First-principles data

At the mBEEF level, cubic PdNi5Te8 (space group F-43m) (remark: doubtful: it includes the strain energy of another functional's geometry) shows a formation energy of -0.31 eV per atom.

At the PBEsol level, the (100) surface of BaSr2O3 (space group Immm) (9.2 Å film) shows a VBM depth below vacuum of 2.91 eV.

At the r2SCAN level, monoclinic Sc4SiGe3 (space group Cm) shows an average nearest-neighbor distance around Si (CN = 2) of 2.525 Å and an average nearest-neighbor distance around Ge (CN = 2) of 2.575 Å.

At the LDA level, tetragonal Hf2Si (dihafnium silicide) (space group I4/mcm) (remark: doubtful: it includes the strain energy of another functional's geometry) shows a formation energy of -0.78 eV per atom. When it is measured, the formation enthalpy is -0.6505 eV/atom.

At the HSE06 level, a P-for-S substitution (next to 2 Nb and 1 W) in a sheet of NbWSnS6 (1 out of 30) shows a workfunction of 5.91 eV.

At the rev-vdW-DF2 level, neutral W on the S site in hexagonal WSeS (tungsten sulfoselenide) (space group P-6m2) (24-atom simulation cell) shows a computed maximum gap around the Fermi energy of 0.231 eV and a computed energy separation between the highest filled and lowest empty states of 0.000 eV. As measured, WSeS (P3m1) has an optical gap of 1.9 eV (film, 1 layer, 0 K, photoluminescence).

At the r2SCAN level, a neutral Rh vacancy defect in tetragonal TaRh2Ga (space group P4/mmm) (32-atom simulation cell) shows a max. displacement of host atoms of 0.140 Å.

At the HSE06 level, a neutral As vacancy in MgAu5As (space group P4/mmm) (28-atom cell, from the pure elements) (remark: doubtful: it includes the strain energy of another functional's geometry) shows an E_form of -0.04 eV.